C₄N₅S₃ (No. 2) (at 4 GPa) was studied in HSE06+D3(BJ), where its cell volume per atom equals 11.6 Å3/atom. In experiments on C4N5S3 (P-1) at ambient pressure, the volume is 14.26 Å³/atom (293 K, diffraction). Ti3Se5Te (R3) (on the lattice of Hf3Se5Te) was studied in HSE06+D3(BJ), where its theoretical minimum direct energy gap equals 0.745 eV.